With DFT (PBE), we obtain for Y2AlN3 in P-3m1 a mean atomic volume of 12.7 Å3/atom.
Calculations on SnGeSeS in Cm (4 + 4 superlattice) with DFT (PBEsol) yield a mean atomic volume of 23.4 Å3/atom.
With DFT (LDA), we obtain for Al4P3N in No. 38 a mean atomic volume of 17.2 Å3/atom.
Calculations on cubic BaSnO3 in Pm-3m with rigid-ion Morse (force field) yield a mean atomic volume of 14.0 Å3/atom. Experimentally, it has a volume of 13.87 Å³/atom (diffraction).